DFT results

We ran AM05 on Mg₂CdZnO₄ (No. 6) (+0.8% isotropic strain within the (001) plane) and found that its hole eff. mass (directional harmonic avg.) is 0.834 m₀, its strain energy E_s is 0.709 meV atom⁻¹ and its mean in-plane stress σ_∥ (positive = tensile) is 1.147 GPa.
We ran DFT (LDA) on Y₃In₅N₈ (No. 35) (-1.2% isotropic strain within the (001) plane) and found that its longest N bond length in the first coordination shell is 2.384 Å and its out-of-plane strain ε_⊥ for the (001) orientation is 0.811 %.
When In₆P₅As (No. 21) (-2.4% isotropic strain within the (001) plane) is calculated with HSE06@PBE, the calculated minimum direct band gap is 0.912 eV.
Measurements on AuZn3 (Pm-3n) find a formation enthalpy of -93.8 kJ/mol (298 K). When AuZn3 (Pm-3m) is calculated with DFT-r2SCAN, the E_form is -0.12 eV per atom.
We ran LAK on a sheet of Pt2ZrTiS8 (remark: doubtful) and found that its CBM effective mass is 0.49 m₀.
When CaWO3 (Pm-3m) is calculated with DFT-r2SCAN, the density is 7.328 g/cm3, the average nearest-neighbor distance ⟨d_NN⟩ is 2.138 Å, the length of lattice vector a is 3.950 Å and the Ca-site bond length averaged over the 12 nearest neighbours is 2.793 Å.
In the lab, unstrained C (diamond, Fd-3m) shows a smallest direct gap of 7.12 eV (natural diamond, onset of direct absorption, optical absorption). We ran GW (G0W0@PBE) on C (Fd-3m) (+2% biaxial strain in the (001) plane) and found that its calculated minimum direct band gap is 6.867 eV.
We ran rSCAN on Ag₂Ni₃Sn₂ (No. 12) (-0.75% strain applied along the [010] axis) and found that its mean atomic volume is 17.0 Å3/atom.
We ran DFT-r2SCAN on TaW4CN4 (P-6m2) (+3% biaxial strain in the (0001) plane, other dimensions held) and found that its calculated energy band gap is 0.00 eV.
When unstrained SiO2 (P42/mnm) is measured, the volume is 7.77 Å³/atom (300 K, diffraction). When stishovite (SiO₂) (+4.5% strain applied along the [110] axis) is calculated with non-SCC DFTB (tight binding), the mean atomic volume is 7.7 Å3/atom.
When NaYVO₄ (No. 107) is calculated with PET-OMat-S (machine-learned potential), the mean atomic volume is 12.2 Å3/atom.
When Hg3SiO5 (P4/nmm) is calculated with PBEsol+D3(BJ), the calculated energy band gap is 0.00 eV.
We ran PBE+U on Lu₃NiO₆ (No. 36) and found that its E_form is -3.28 eV per atom.
We ran DFT (LDA) on CuSbF₄ (No. 65) (under 3 GPa pressure) (remark: doubtful) and found that its electronic density of states near the Fermi level (within about 0.2 eV) is 0.504 states/eV per atom.
When Al₅InAs₃P₃ (No. 1) (+2.4% strain applied along the [100] axis) is calculated with GFN1-xTB (tight binding), the strain energy E_s is 3.125 meV atom⁻¹ and the σ (uniaxial, tension positive) is 1.903 GPa.
When bct Sn (No. 139) is calculated with DFT-r2SCAN, the electronic density of states near the Fermi level (within about 0.2 eV) is 0.504 states/eV per atom and the mean magnitude of the group velocity on the Fermi surface is 16.47 10⁵ m/s.
We ran DFT-PBEsol on WMoP₃N (No. 8) and found that its mean atomic volume is 13.0 Å3/atom.
We ran DFT-PBE on a 2D sheet of As₄Se₄BrClI₂ (uniaxial strain of +2.25% parallel to the shortest primitive vector, no Poisson relaxation) (remark: doubtful: the k-points may have missed a band edge, or a crossing of bands) and found that its CBM effective mass is 0.38 m₀.
We ran DFT (LDA) on Fe₃Cu (No. 65) and found that its magnetic moment per atom is 1.34 Bohr magnetons per atom.
We ran PET-OMat-S (machine-learned potential) on a 2D sheet of Sn₃V₂O₈ (ε_biax = +2.4% in plane) and found that its strain energy E_s is 2.470 meV atom⁻¹ and its average in-plane stress σ_2D (+ tensile, − compressive) is 0.584 N/m.
When CSi₇ (No. 8) ((001) plane strained biaxially by +1.5%, remaining dimensions unchanged) is calculated with DFT-PBE, the calculated energy band gap is 0.00 eV.
Experimentally, CaCu2Si2 (I4/mmm) has a volume of 16.32 Å³/atom (diffraction). We ran DFT (LDA) on CaCu₂Si₂ (No. 139) and found that its mean atomic volume is 15.3 Å3/atom.
When a sheet of W3MoS7Te is calculated with revTPSS (remark: doubtful), the CBM depth below vacuum is 3.73 eV.
When CdCu₅O₆ (No. 8) is calculated with revPBE+D3(BJ) (remark: doubtful: it includes the strain energy of another functional's geometry), the E_form is -0.28 eV per atom.
We ran DFT-PBEsol on TiRuTe (F-43m) (+4.5% biaxial strain in the (111) plane) and found that its hole eff. mass (directional harmonic avg.) is 0.706 m₀, its strain energy E_s is 49.47 meV atom⁻¹ and its mean in-plane stress σ_∥ (positive = tensile) is 8.843 GPa.
We ran DFT (LDA) on CrCoAs (P4/nmm) (+1.5% biaxial strain in the (001) plane) and found that its out-of-plane strain ε_⊥ for the (001) orientation is -0.934 %.
When NaYAsBr (R3m) (+2% biaxial strain in the (0001) plane) is calculated with PET-OMAD-S (machine-learned potential), the mean atomic volume is 27.2 Å3/atom.
We ran DFT-PBEsol on BaFCl (No. 129) ((100) plane strained biaxially by -1.5%, remaining dimensions unchanged) and found that its calculated minimum direct band gap is 5.173 eV.
When Y₃BiO₄Se₂ (No. 38) (-1% isotropic strain within the (010) plane) is calculated with DFT-r2SCAN, the longest Y bond length in the first coordination shell is 2.248 Å and the out-of-plane strain ε_⊥ for the (010) orientation is 0.543 %.
We ran DFT-PBE on SnPb₂Ge₃ (No. 119) and found that its mean atomic volume is 32.3 Å3/atom.
When Sn₃SiC₄ (No. 215) is calculated with optB86b-vdW, the CBM effective mass is 8.89 m₀.
When ScB2N3 (Amm2) (on the lattice of AlB2N3) is calculated with revPBE, the CBM effective mass is 0.60 m₀.